Compound, Space group, Case, measured, Theory, Remark, Result
Ge₅Si₇, "Pm, monoclinic", -, -, HSE, -, calculated max. energy gap near EF 0.941 eV; calculated HOMO-LUMO gap 0.941 eV
Mo₃IrPt₂ intermetallic, "P2/m, monoclinic", "(100) face, slab thickness = 9.7 Å", -, r²SCAN, -, ⟨dNN⟩ 2.690 Å; distance between the top and bottom atomic planes of the slab 7.957 Å; separation of the closest pair of atoms 2.648 Å
germanium dioxide (GeO₂), "C2/m, monoclinic", -, "GeO2 (rutile, P42/mnm): band gap 4.68 eV (10 K, optical absorption)", r²SCAN+rVV10, -, calculated lowest direct band-gap energy E_dir 3.223 eV
GaB3P4, Amm2, -, -, PET-MAD-S 1.6 (machine-learned potential), -, ΔHf -0.2 eV atom⁻¹
B₆C, "R-3m, rhombohedral", "Ga_C center, substitution level 1/8", -, r²SCAN+D3(BJ)-ATM, -, ΔE_sub 0.8 eV
Mg₂BeCd₃Te₆ (magnesium beryllium cadmium telluride), "P3m1, trigonal", "neutral Va_Te center (site 6 of 6), 48-atom cell, chemical potentials of the pure elements", -, SCAN+rVV10, doubtful: it includes the strain energy of another functional's geometry, formation energy 3.1 eV
CoPTe (010), "P2₁/c, monoclinic", slab thickness = 11.5 Å, -, HSE, -, calculated band gap 0.4 eV
full-Heusler MgPd₂Sb (110), -, slab thickness = 6.8 Å, -, HSE, -, calculated band gap 0.0 eV
SrAl2S4, Cccm, "Zn substituting for Al, 1 in 12", -, HSE, doubtful: it includes the strain energy of another functional's geometry, ΔE_sub 3.3 eV
CdSn₇O₈ (cadmium tin oxide), "Pmm2, orthorhombic", -, -, DFT-LDA, -, ΔHf -1.5 eV atom⁻¹
Zr₂Ta₂AlC₃ (zirconium tantalum aluminum carbide), "P3m1, trigonal", "B_C center (site 4 of 6), substitution level 1/24", -, r²SCAN+SOC, -, ΔE_sub 0.6 eV
VP₂S₆, "R3, rhombohedral", "isolated sheet, 1 ML", -, r²SCAN+D3(BJ), -, largest atomic spin magnetic moment 1.362 Bohr magnetons
NbWMo₃ intermetallic, "I4mm, tetragonal", "(110) face, slab thickness = 4.5 Å", -, HSE, doubtful: it includes the strain energy of another functional's geometry, γ_surf 3.2 J/m2
BaMnFeP₂ (barium manganese iron phosphide), -, "(100) thin film, ca. 8 Å thick, outermost manganese exchanged for cobalt", -, GGA-PBEsol, -, mean density of states in a window of roughly ±0.2 eV centred on EF 0.695 states/eV per atom; spin polarisation of the electronic states near the Fermi level -8.57 %; largest atomic spin magnetic moment 1.775 Bohr magnetons
Ba₃W₂O₉ (barium tungsten oxide), "R-3c, rhombohedral", "Lu_Ba center, substitution level 1/6", -, HSE, doubtful: the result may have an error that comes from the set-up or the analysis, average of the 12 shortest interatomic distances from the doping site 2.808 Å
In₂Ga₃As₄Sb, "Cm, monoclinic", "neutral Cuᵢ center, 30-atom cell, chemical potentials of the pure elements", -, optB86b-vdW, doubtful: it includes the strain energy of another functional's geometry, formation energy 1.6 eV
Ba₄Sr₂Ca₃ intermetallic, "C2/m, monoclinic", "(100) face, slab thickness = 9.4 Å", -, MS1, doubtful: it includes the strain energy of another functional's geometry, γ_surf 0.4 J/m2
ScNi₄Cu intermetallic, "F-43m, cubic", "neutral Va_Sc center, 24-atom cell, chemical potentials of the pure elements", -, optB88-vdW, doubtful: it includes the strain energy of another functional's geometry, formation energy 4.6 eV
Ti₅Ga₃ intermetallic, "I4/mcm, tetragonal", "(101) face, slab thickness = 8.9 Å", -, r²SCAN, -, vacuum work function 4.0 eV
Sc₄BiS₃ (scandium bismuth sulfide), "Pmmm, orthorhombic", -, -, GGA-PBEsol, -, ΔHf -1.6 eV atom⁻¹
sudovikovite (platinum diselenide), -, "Ga_Pt center, substitution level 1/9", -, r²SCAN+rVV10, doubtful: it includes the strain energy of another functional's geometry, ΔE_sub -0.1 eV
α-gallium oxide (0001), -, slab thickness = 9.0 Å, -, GGA-PBEsol, -, γ_surf 1.1 J/m2
CsRb₃Gd₄Se₈ (cesium rubidium gadolinium selenide), "R-3m, rhombohedral", -, -, PET-OMat-S (machine-learned potential), -, bulk elastic modulus 34 GPa
Ag6ZrSnSe8, Amm2, -, -, DFT-LDA, -, calculated band gap 0.0 eV